TiCu2Cs2Se4 (space group P42/mcm), pressurized to 2 GPa | r²SCAN | calculated band gap 1.52 eV
CuO, atomically thin sheet | PBE | work function 4.79 eV
Co2Na2O3 (space group P21/c) | PBE+U | largest spin moment on one atom 2.580 μB
ordered Sc0.5Al0.5N (space group R3m), fixed GaAlN2 cell | PET-OMat-S (machine-learned potential) | lowest optical phonon at the zone centre (negative if imaginary) 156.8 cm⁻¹
PbTe (space group P63/mmc), -1.5% biaxial strain parallel to (0001) | B3PW91 (remark: doubtful: the run may have ended in a false, metastable or unconverged electronic or spin state) | calculated smallest direct gap 0.742 eV [experiment: unstrained PbTe (rocksalt, Fm-3m): smallest direct gap 0.32 eV (300 K, direct)]
HfZrSi3Ge (space group Cm) | PBEsol | volume 16.5 Å³ per atom
ZrGeO4 (space group P4/mmm) | PBE | volume 10.4 Å³ per atom [experiment: ZrGeO4 (I41/a): volume 10.41 Å³/atom (diffraction)]
MoSTe, atomically thin sheet, fixed HfSTe cell | HSE06 (remark: doubtful: this k-mesh is coarse for a metal) | work function 5.30 eV
TaTe2, sheet | PBEsol | density of states within about 0.2 eV of the Fermi level 0.733 states/eV per atom
tetragonal HfSrO3, +2.25% uniaxial deformation along [100] | PBE | lowest optical phonon at the zone centre (negative if imaginary) -90.14 cm⁻¹ | mean electronic relative permittivity 4.368 | long-wavelength refractive index (mean over directions) 2.090
Sc3YN (space group Pm-3m) | MACE-MPA-0 (machine-learned potential) | lowest optical phonon at the zone centre (negative if imaginary) -114.6 cm⁻¹
InTlSSe (space group R3m) | AM05 | energy of formation -0.47 eV per atom
ordered Cd0.5Zn0.5S (space group Cm), +0.5% uniaxial deformation along [001] | LDA | volume 21.4 Å³ per atom
WTeO6 (space group P4/mmm) | PBEsol | density 6.207 g/cm³ | mean distance to the nearest neighbour 1.895 Å | lattice constant a 5.359 Å | mean distance from the Te site to its 5 nearest neighbours 1.896 Å
FeSb (space group Cmcm), +1% biaxial strain in the (001) plane | PET-OMat-S (machine-learned potential) | energy relative to the unstrained cell 1.579 meV/atom | mean in-plane stress, positive in tension 1.400 GPa
Cd2SnSe2Te (space group Immm), fixed SnGe2Se2Te cell | PBEsol | mean distance to the nearest neighbour 2.833 Å | mean distance from the Cd site to its 6 nearest neighbours 2.899 Å
ordered In0.2Ga0.8P0.6As0.4 (space group R3m) | PBEsol | calculated smallest direct gap 0.740 eV
Zn4ZrP2Bi2 (space group P4/mmm) | LAK | calculated band gap 0.00 eV
Hf2ZrTiSi4 (space group Pm) | r²SCAN | density of states within about 0.2 eV of the Fermi level 0.246 states/eV per atom
NiCoCaP2 (space group I-4m2), fixed CaCoNiAs2 cell | PBEsol | density of states within about 0.2 eV of the Fermi level 0.832 states/eV per atom
AuBr (space group P42/ncm) | LDA | mean electron mass 0.69 electron masses
SnHfO4 (space group P21/c) | PBEsol (remark: doubtful: it includes the strain energy of another functional's geometry) | energy of formation -2.67 eV per atom
2H-GaSb, -1% biaxial strain parallel to (10-10) | PET-OMat-S (machine-learned potential) | volume 29.6 Å³ per atom
TiVO3 (space group Pm-3m), pressurized to 4 GPa | PBE | density of states within about 0.2 eV of the Fermi level 0.695 states/eV per atom | spin polarisation near the Fermi level 97.82 % | largest spin moment on one atom 2.600 μB